Crystal & Symmetry & System & Method & Remark & Result & observed \\
\hline
rhombohedral Pt-Fe-Ni compound PtFe$_2$Ni & R$\bar{3}$m, rhombohedral & - & HSE03 & - & calculated E$_{gap}$ 0.0 eV & - \\
tetragonal Ru-Pt-Ag compound Ru$_2$Pt$_3$Ag & P4/mmm, tetragonal & - & PBEsol & - & elastic constant C$_{33}$ 338.5 GPa; elastic constant C$_{44}$ 109.4 GPa; VRH Poisson's ratio 0.311; longitudinal sound speed in the polycrystalline material 4.876 km/s; transverse wave speed c$_T$ in a polycrystalline solid 2.553 km/s; Debye temperature Θ$_D$ from the average sound velocity 347.2 K & - \\
monoclinic La$_3$As$_2$Se & C2/m, monoclinic & - & HSE06 & - & calculated E$_{gap}$ 0.0 eV & - \\
tetragonal MgZnS$_2$ (magnesium zinc sulfide) & I4$_1$/amd, tetragonal & fixed MgCdS$_2$ cell & r²SCAN & - & calculated lowest direct band-gap energy E$_{dir}$ 1.776 eV & - \\
tetragonal Zn$_2$SnSe$_4$ (zinc tin selenide) & I$\bar{4}$, tetragonal & - & r²SCAN & without LO-TO splitting & maximum zone-center phonon frequency (no LO-TO splitting) 242 1/cm & - \\
trigonal Ti-Ta-Nb compound TiTaNb & P3m1, trigonal & - & RPA@r2SCAN & doubtful: it includes the strain energy of another functional's geometry & formation enthalpy 0.1 eV atom⁻¹ & - \\
tetragonal Ta-V-Mo compound Ta$_2$VMo$_3$ & P4/mmm, tetragonal & - & r²SCAN & - & electronic DOS in a window of about ±0.2 eV centered on the Fermi energy 0.707 states/eV per atom; polarization-averaged intraband plasma energy 7.635 eV; Drude plasma frequency for light polarized in the basal plane 7.837 eV; ħω_p,c 7.214 eV; bulk resistivity × MFP, directional mean 6.892 10⁻¹⁶ Ω m²; resistivity–mean free path product in the basal plane 6.582 10⁻¹⁶ Ω m² & - \\
trigonal Sc$_6$O (scandium oxide) & P$\bar{3}$1m, trigonal & pressurized to 1 GPa & r²SCAN & - & minimum optical phonon frequency ω$_{min}$ at the Γ point (imaginary modes negative) 152.5 1/cm & - \\
tetragonal V$_4$GaGe (vanadium gallium germanide) & P4/mmm, tetragonal & - & HSE06 & - & volume per atom 13 Å³/atom & - \\
monoclinic Mo-Ni compound MoNi & P2$_1$/m, monoclinic & - & EAM (force field) & without LO-TO splitting & maximum zone-center phonon frequency (no LO-TO splitting) 260 1/cm & - \\
monoclinic CdK$_2$Br$_2$Cl$_2$ & C2/m, monoclinic & under biaxial strain of -2.25% in the (001) plane & HSE06 & - & lattice parameter a 14.36 angstrom; cell parameter along the b axis 4.090 angstrom; unit-cell parameter c 8.376 angstrom; crystallographic density D$_x$ 3.262 g/cm3; mean nearest-neighbour distance 2.835 angstrom; shortest Br–neighbor distance in the first coordination shell 2.842 angstrom & - \\
tetragonal Sr$_2$HfS$_4$ (strontium hafnium sulfide) & I4/mmm, tetragonal & - & AM05 & - & calculated lowest direct band-gap energy E$_{dir}$ 0.793 eV & - \\
tetragonal Ti-Ru compound Ti$_2$Ru$_3$ & I4/mmm, tetragonal & - & WC & - & calculated E$_{gap}$ 0.0 eV & - \\
B1 ZrC & - & - & LAK & - & volume per atom 13 Å³/atom & volume 12.98 Å³/atom (298 K, diffraction) \\
Al$_2$ZnO$_4$ spinel & Fd$\bar{3}$m, cubic & uniaxial strain ε = -0.75% along [110] & r²SCAN & - & minimum optical phonon frequency ω$_{min}$ at the Γ point (imaginary modes negative) 192.8 1/cm & - \\
ZrRuFeSn & F-43m & +0.8% uniaxial strain along [110] & rMS-RPBEl & - & calculated lowest direct band-gap energy E$_{dir}$ 0.368 eV & - \\